formula; space group; case; method; result; measured
Ba3MnNb2O9; P-3m1; -; r²SCAN+U; total magnetic moment per atom 0.00 μ_B/atom; saturation moment per atom = 0.3267 μB (polycrystal, in a saturating field, 1.5 K, dc magnetization up to 35 T)
LiSrNiF6; P-31c; -; r²SCAN+U; "mean Li on-site force constant 52 N/m; mean Sr on-site force constant 120 N/m; mean Ni on-site force constant 394 N/m; mean F on-site force constant 108 N/m"; -
GeO; Pmn21; -; r²SCAN; "Kurtz–Perry effective second-harmonic generation coefficient d_KP 18.4 pm/V; maximum SHG coefficient d for parallel pump and harmonic polarizations 30.9 pm/V; Miller's delta 0.131 pm/V"; -
Ba2Mn2Sb2O; P63/mmc; 300 K; r²SCAN+rVV10; "median heat-carrier MFP 30 nm; median group velocity of heat-carrying phonons 1.8 km s⁻¹; thermal-conductivity-weighted median phonon lifetime 17 ps"; -